Calculated properties

With SevenNet-l3i5 (machine-learned potential), we obtain for CoAl$_{3}$ in Pm$\bar{3}$m (-1.2% [111] uniaxial strain) a volume of 13.5 Å³ per atom.
With r²SCAN+rVV10, we obtain for Y$_{3}$Au$_{3}$Sb$_{4}$ in I$\bar{4}$3d (+2.4% equibiaxial strain in (001)) a calculated smallest valence-to-conduction band gap at the same k-point of 0.773 eV.
Experiment gives Zr3N4 (cubic (c-Zr3N4), I-43d) a band gap of 1.6 eV. With r²SCAN, we obtain for Zr$_{3}$N$_{4}$ in I$\bar{4}$3d a calculated smallest valence-to-conduction band gap at the same k-point of 2.040 eV.
In the lab, Cs6OCl4 (R-3c) shows a = 13.247, c = 16.58 Å (diffraction). Calculations on Cs$_{6}$OCl$_{4}$ in R$\bar{3}$c with GGA-PBEsol yield a cell length a of 13.13 angstrom, a cell length c of 16.52 angstrom, a ρ of 3.861 g/cm^3, an average nearest-neighbor distance ⟨d$_{NN}$⟩ of 3.052 angstrom, a smallest first-neighbour distance of oxygen of 2.815 angstrom and a maximum first-shell O–neighbour separation r$_{max}$ of 2.815 angstrom.
With DFT-LDA, we obtain for GaB$_{5}$N$_{3}$P$_{3}$ in P3m1 (at 4.5 GPa) a calculated E$_{g}$ of 0.00 eV.
With PET-MAD-S 1.6 (machine-learned potential), we obtain for Sn3GeSi2N8 in Pm (+2% biaxial strain in the (001) plane) a volume of 14.0 Å³ per atom.
With SevenNet-0 (machine-learned potential), we obtain for NbZr$_{4}$N$_{5}$ in Immm an isotropic shear modulus μ (Hill approximation) of 86.03 GPa, a VRH-averaged elastic modulus E of 233.8 GPa, a Poisson's ratio ν$_{H}$ in the Hill approximation of 0.359, an aggregate compressional wave velocity V$_{P}$ of 7.343 km/s, a S-wave velocity of the polycrystalline material of 3.445 km/s and a Debye temperature (elastic) of 503.0 K.
Calculations on MnCoPt$_{6}$ in P4mm (+1.5% [100] uniaxial strain) with GGA-PBEsol yield a cell length c of 7.673 angstrom, a ρ of 18.56 g/cm^3, an average nearest-neighbor distance ⟨d$_{NN}$⟩ of 2.699 angstrom, a smallest first-neighbour distance of cobalt of 2.677 angstrom, a maximum first-shell Co–neighbour separation r$_{max}$ of 2.743 angstrom and a mean transverse strain ε$_{trans}$ of -0.511 %.
With SevenNet-l3i5 (machine-learned potential), we obtain for platinum molybdenum rhenium sulfide (PtMo2ReS8) in P3m1, no. 156 (remark: doubtful: it includes the strain energy of another functional's geometry) a formation enthalpy of -0.44 eV per atom.
Calculations on HfIn$_{3}$N$_{4}$ in Pm$\bar{3}$m with PET-OMAD-S (machine-learned potential) yield an isotropic shear modulus μ (Hill approximation) of 93.46 GPa, a VRH-averaged elastic modulus E of 239.8 GPa, an elastic constant C$_{11}$ of 301.0 GPa, an elastic constant C$_{12}$ of 125.5 GPa and an elastic constant C$_{44}$ of 97.50 GPa.
Experimentally, WN2 (R-3m) has a volume of 13.18 Å³/atom (diffraction). With GGA-PBE, we obtain for WN$_{2}$ in Fd$\bar{3}$m a volume of 26.3 Å³ per atom.
Measurements on NaNbO3 (R-3) find a volume of 12.83 Å³/atom (diffraction). Calculations on ilmenite-type NaNbO$_{3}$ in R$\bar{3}$ with PET-MAD-S 1.6 (machine-learned potential) yield a volume of 12.8 Å³ per atom.
Calculations on ScN in P$\bar{6}$m2 with GGA-PBE yield a relative energy (rocksalt phase = 0) of 515.1 meV atom⁻¹.
With PET-OMat-S (machine-learned potential), we obtain for PtZnSn$_{8}$ in C222 a volume of 25.6 Å³ per atom.
Calculations on SnGe$_{3}$ in P3m1 with r²SCAN yield a cell length a of 4.161 angstrom, a cell length c of 6.882 angstrom, a ρ of 5.416 g/cm^3, an average nearest-neighbor distance ⟨d$_{NN}$⟩ of 2.514 angstrom, a smallest first-neighbour distance of germanium of 2.470 angstrom and a maximum first-shell Ge–neighbour separation r$_{max}$ of 2.660 angstrom.
Calculations on W$_{3}$MoSe$_{8}$ in Pmm2 (+3% equibiaxial strain in (010)) with PET-OMAD-S+D3(BJ) (machine-learned potential) yield a volume of 19.6 Å³ per atom.
With GGA-PBE, we obtain for rhombohedral MnZnTi2O6 in R3, No. 146 ([1-100]–[11-20] shear strain: +2.25%) a net magnetic moment μ of 0.50 μB per atom.
As measured, AuCu (P4/mmm) at ambient pressure has a volume of 14.39 Å³/atom (diffraction). With PET-OMat-S (machine-learned potential), we obtain for AuCu I (at 4.5 GPa) a volume of 14.4 Å³ per atom.
Calculations on δ-MoN in P6$_{3}$mc (+1% equibiaxial strain in (0001)) with GGA-PBE yield a strain component in the direction normal to (0001) of -0.588 %.
With LDA (VWN), we obtain for TaTi$_{3}$Si$_{2}$Ge$_{2}$ in Pmmm a D(E) averaged from about 0.2 eV below to about 0.2 eV above E$_{F}$ of 0.625 states/eV per atom.
With GGA-PBE, we obtain for Cu$_{2}$AlSb in Pmn2$_{1}$ a D(E) averaged from about 0.2 eV below to about 0.2 eV above E$_{F}$ of 0.326 states/eV per atom.
With RPBE, we obtain for FeNiO$_{2}$ in C2/m (+0.5% [010] uniaxial strain) a net magnetic moment μ of 0.00 μB per atom.
With MACE-MPA-0 (machine-learned potential), we obtain for ScIn$_{2}$AlO$_{6}$ in Cm (remark: doubtful: it relaxed to a cell whose proportions differ from the given one's by over 8%; without LO-TO splitting) a top zone-centre optical mode of 743 cm-1.
Calculations on orthorhombic Ag6AlBi in Pmm2, No. 25 (uniaxial [010] strain of +1.5%) with CHGNet 0.3.0 (machine-learned potential) yield a volume of 19.5 Å³ per atom.
In the lab, unstrained WO3 (P21/c) shows a density of 7.16 g/cm³ (specific gravity). With DFT-LDA, we obtain for WO3 in Pm-3m (-0.8% biaxial strain in the (110) plane) a ρ of 7.292 g/cm^3, an average nearest-neighbor distance ⟨d$_{NN}$⟩ of 1.874 angstrom, a smallest first-neighbour distance of tungsten of 1.867 angstrom and a strain component in the direction normal to (110) of 0.644 %.
Measurements on unstrained AlSb (F-43m) find a volume of 28.86 Å³/atom (diffraction). Calculations on AlSb in F-43m (+3% biaxial strain in the (001) plane) with DFT-LDA yield a volume of 29.6 Å³ per atom.
With GGA-PBE, we obtain for ScInN$_{2}$ in R$\bar{3}$m (+2.4% (0001) biaxial strain, out-of-plane dimension fixed) a calculated smallest valence-to-conduction band gap at the same k-point of 1.920 eV.
With GGA-PBEsol, we obtain for SnSiO4 in Cmmm (+2.4% biaxial strain in the (010) plane, other dimensions held) (remark: without LO-TO splitting) a top zone-centre optical mode of 780 cm-1.
Calculations on YCrGe3 in P63/mmc with r²SCAN (remark: doubtful: it includes the strain energy of another functional's geometry) yield a formation enthalpy of -0.37 eV per atom.
Experiment gives BAs (F-43m) a volume of 13.63 Å³/atom (diffraction). With rev-vdW-DF2, we obtain for BAs in P6$_{3}$/mmc a volume of 18.2 Å³ per atom.
As measured, TlBiS2 (R-3m) at ambient pressure has a melting point of 1013 K. With r²SCAN, we obtain for TlBiS$_{2}$ in R$\bar{3}$m (at 2 GPa) a temperature of fusion (T$_{fus}$) of 1202 K.
With GGA-PBE, we obtain for TaNbO$_{5}$ in Pmn2$_{1}$ (+1.6% equibiaxial strain in (001)) a maximum first-shell Ta–neighbour separation r$_{max}$ of 2.178 angstrom and a strain component in the direction normal to (001) of -1.301 %.